Simulation summary

PET-MAD-S 1.6 (machine-learned potential) gives Cu₂ZrSe₂Te in Imm2 a lowest optical-branch frequency at the BZ center (negative for an imaginary mode) of 14.42 cm⁻¹.

DFT (r2SCAN) gives V₄MnMo₃ in Im-3m a DOS within ~0.4 eV of E_F of 0.683 states/eV per atom.

hybrid DFT (HSE06) predicts that P₄Se₃ in R-3m (remark: doubtful: it includes the strain energy of another functional's geometry) has an enthalpy of formation of 0.18 eV/atom.

DFT (r2SCAN) predicts that Cs₂UO₂Cl₄ in C2/m (under biaxial strain of +3% in the (010) plane) (remark: without LO-TO splitting) has an ω_max(Γ) of 906 cm⁻¹. Experiment gives unstrained Cs2UO2Cl4 (C2/m) a highest zone-centre phonon of 922 cm⁻¹ (infrared spectroscopy).

r²SCAN+rVV10 predicts that tetradymite-type Sb₂SeTe₂ in R-3m has a volume per atom of 31.1 Å³/atom. In experiments on Sb2SeTe2 (R-3m), the volume is 30.32 Å³/atom (302 K, diffraction).

DFT (r2SCAN) gives VPd in P4/mmm a DOS within ~0.4 eV of E_F of 0.938 states/eV per atom.

hybrid DFT (HSE06) gives CaGa₄O₇ in C2/c (+1.5% strain along [010], no Poisson relaxation) a calculated band gap of 4.34 eV.

hybrid DFT (HSE06) predicts that CuAl₂O₄ spinel (+1% [111] uniaxial strain) has a magnetic moment per atom of 0.14 Bohr magnetons per atom.

hybrid DFT (HSE06) gives Ti₂Ag in Cmcm (remark: doubtful: it includes the strain energy of another functional's geometry) an E − E(I4/mmm ordering) of 140.8 meV atom⁻¹.

hybrid DFT (HSE06) gives CsNa2P in R-3m a calculated minimum vertical band gap of 0.815 eV and a harmonic average of the effective mass of holes over crystal directions of 0.420 m_0.

DFT (r2SCAN) gives Pd₃NiGe₄ in Pm a volume per atom of 15.5 Å³/atom.

HSE06+D3(BJ) predicts that C₂₀H₁₈F₂N₂O₄ in P-1 (at a pressure of 1 GPa) (remark: doubtful: the cell isn't fully relaxed) has a calculated band gap of 2.20 eV.

HSE12s predicts that Ag3Ga2 in C2/m has a volume per atom of 18.5 Å³/atom.

r²SCAN+rVV10 gives a free-standing 2D crystal of K₂O a calculated minimum vertical band gap of 0.853 eV.

hybrid DFT (HSE06) predicts that NbV3Mo2Si2 in Pmm2 (+1% uniaxial strain along [010]) has a calculated band gap of 0.00 eV.

HISS gives C2N2Se in Cmce (at 6 GPa) a calculated minimum vertical band gap of 4.584 eV.

DFT (r2SCAN) gives C15 TaCo₂ in Fd-3m a unit-cell edge length a of 6.754 Å, a density of 12.88 g/cm³ and a mean NN distance of 2.525 Å. Measurements on it find a = 6.72 Å (β, C15 Cu2Mg type, high-temperature phase). Measurements on TaCo2 (α, MgZn2 type, P63/mmc) find a density of 12.73 g/cm³ (X-ray density, X-ray diffraction).

optB88-vdW gives CoNi₆AgAl₈ in Cmmm a DOS within ~0.4 eV of E_F of 0.430 states/eV per atom, a DOS spin polarization near E_F of -1.19 % and a max. atomic spin moment m_s of 0.183 μ_B.

SevenNet-0 (machine-learned potential) predicts that CoPd₅ in R32 has a volume per atom of 14.9 Å³/atom.

PET-OMat-S (machine-learned potential) gives Bi4SSe5 in C2/m (remark: without LO-TO splitting) an ω_max(Γ) of 197 cm⁻¹.

PBEsol+DMFT predicts that PtCuF₄ in Immm (+1.5% [100] uniaxial strain) has a maximum PM-phase persistent d-shell moment of 0.963 μ_B and a max. instantaneous d moment of 0.994 μ_B.

DFT (r2SCAN) gives ZrPdCuIn in P-43m a density of 9.126 g/cm³, a mean NN distance of 2.784 Å and a unit-cell edge length a of 6.492 Å.

DFT (r2SCAN) gives ZnV₂Se₄ in C2/m a DOS within ~0.2 eV of E_F of 0.444 states/eV per atom.

hybrid DFT (HSE06) predicts that La₄TiAsTe₂ in P2/m has a magnetic moment per atom of 0.61 Bohr magnetons per atom.